First-principles data

LDA predicts that YRh3Al in Pm-3m has a compression modulus of 143 GPa.
PBEsol gives TiGeSi in Fdd2 a volume of 14.6 Å3/atom.
r2SCAN predicts that CsCl-type VMn (remark: without LO-TO splitting) has a highest optical phonon frequency at Γ of 270 cm⁻¹.
r2SCAN predicts that WC-type niobium nitride in P-6m2 has a N(E) within ~0.2 eV of EF of 0.084 states/eV per atom.
PBEsol predicts that rock-salt RbBr in Fm-3m has a volume of 40.1 Å3/atom. Experimentally, it has a volume of 40.65 Å³/atom (diffraction).
SCAN predicts that zinc silicon nitride in P3m1 (under 1.5 GPa pressure) has an effective mass of electrons of 0.26 m0.
PBEsol gives Li in Fm-3m an elastic modulus C44 of 11.38 GPa and a νH of 0.317. In the lab, Li (bcc, Im-3m) shows a Poisson's ratio of 0.36 (298 K).
PBEsol gives copper scandium oxide in P63/mmc (lattice parameters set to CuInO2 values) a mean NN distance of 1.937 Å and an avg. NN distance at the Sc site (6 neighbors) of 2.168 Å.